K2AgIrH6 (P-3m1, No. 164) | PBEsol0+SOC | calculated lowest direct band-gap energy E_dir 4.502 eV | isotropic shear modulus μ (Hill approximation) 12.10 GPa | E_Hill 31.03 GPa | elastic constant C11 37.22 GPa | elastic constant C12 11.72 GPa | elastic constant C13 -0.18 GPa
2H-SnS2, uniaxial strain ε = +0.8% along [11-20] | rev-vdW-DF2 | calculated lowest direct band-gap energy E_dir 1.443 eV; vs experimental value: unstrained SnS2 (P-3m1): smallest direct gap = 2.88 eV (optical measurement)
GeP (R-3m), on the lattice of SiP | LAK (remark: doubtful: the gap is so narrow that the bands may be crossed or inverted) | calculated lowest direct band-gap energy E_dir 2.421 eV; vs experimental value: unstrained GeP (C2/m): band gap = 0.9 eV
B2AsSb (P-4m2, No. 115), -2.25% strain along [001], no Poisson relaxation | DD-r²SCANH | calculated lowest direct band-gap energy E_dir 1.257 eV
AlBN2 (Pm, No. 6), (100) biaxial strain, ε = -1.5% | HSE06 | calculated lowest direct band-gap energy E_dir 4.364 eV
Cs2Te5 (C2/m, No. 12) | DD-RSH-CAM | calculated lowest direct band-gap energy E_dir 1.390 eV
GeSb2STe3 (R3m, No. 160) | HSE06 | calculated lowest direct band-gap energy E_dir 0.369 eV
VRuAs (F-43m, No. 216) | HSE12s | calculated lowest direct band-gap energy E_dir 1.874 eV
CaSc2O4 (P21/m, No. 11) | r2SCAN | calculated lowest direct band-gap energy E_dir 4.446 eV
tetragonal PbTiO3 (P4mm), +3.6% shear strain between [100] and [001] | PBEsol | calculated lowest direct band-gap energy E_dir 2.254 eV
InMoO4F (C2/m), at 3 GPa | PBEsol | calculated lowest direct band-gap energy E_dir 3.822 eV
Cs2CaCl4 (I4/mmm, No. 139) | BEEF-vdW | calculated lowest direct band-gap energy E_dir 5.046 eV
Ba2TiSnO6 (Fm-3m, No. 225) | v2-sregTM | calculated lowest direct band-gap energy E_dir 3.221 eV
Ga3AlN4 (Cm) | HSE06 | calculated lowest direct band-gap energy E_dir 1.661 eV; vs experimental value: Ga3AlN4 (alloy, P63mc): band gap = 3.95 eV (film, 106 nm, 300 K, spectroscopic ellipsometry)
LiYPtSi (F-43m, No. 216) | HSE06 | calculated lowest direct band-gap energy E_dir 1.736 eV
Ga2Al3As5 (Imm2) | DD-r²SCANH | calculated lowest direct band-gap energy E_dir 2.241 eV
CaSeO4 (I-4, No. 82) | DD-PBE0 | calculated lowest direct band-gap energy E_dir 9.707 eV
RbScGeCl6 (P312, No. 149) | DSH | calculated lowest direct band-gap energy E_dir 6.337 eV
LiTlO (R-3m) | HSE06+D3 | calculated lowest direct band-gap energy E_dir 2.457 eV
ilmenite-type ZnSiO3 (R-3), at 10 GPa | HISS | calculated lowest direct band-gap energy E_dir 7.944 eV
In2Ga4AlP7 (Imm2, No. 44), uniaxial strain ε = -1% along [100] | HSE06 | calculated lowest direct band-gap energy E_dir 2.112 eV
Mg2ZnC3N6 (C2/m, No. 12), pressurized to 4 GPa | r2SCAN | calculated lowest direct band-gap energy E_dir 3.711 eV
TlSeS (P21/c) | ωB97X | calculated lowest direct band-gap energy E_dir 6.090 eV
BaLa2Se4 (Fd-3m, No. 227) | HSE06 | calculated lowest direct band-gap energy E_dir 3.266 eV
Cd4Pb2Se3STe2 (C2, No. 5) | HSE06 | calculated lowest direct band-gap energy E_dir 1.810 eV
La2O2Se (P-3m1), at 1 GPa | revTPSS | calculated lowest direct band-gap energy E_dir 2.563 eV
GeSiO4 (Cmmm), +1% biaxial strain in the (001) plane | r²SCANh | calculated lowest direct band-gap energy E_dir 4.844 eV
Cd3Hg2Te5 (Imm2, No. 44) | HSE06 | calculated lowest direct band-gap energy E_dir 0.777 eV | mh* (harmonic average over directions) 0.162 m₀
Ag5BrI4 (I4/mmm, No. 139), (110) biaxial strain, ε = +2% | r²SCAN+D4 | calculated lowest direct band-gap energy E_dir 2.655 eV
cubic ZnS, uniaxial strain ε = +1% along [001] | LDA | calculated lowest direct band-gap energy E_dir 1.867 eV; vs experimental value: unstrained ZnS (sphalerite, F-43m): band gap = 3.6 eV (at Γ)
TiSi2C3 (P3m1, No. 156), pressurized to 5 GPa | M06-2X | calculated lowest direct band-gap energy E_dir 4.164 eV
LuGe2TaO8 (I-4) | B3LYP | calculated lowest direct band-gap energy E_dir 5.487 eV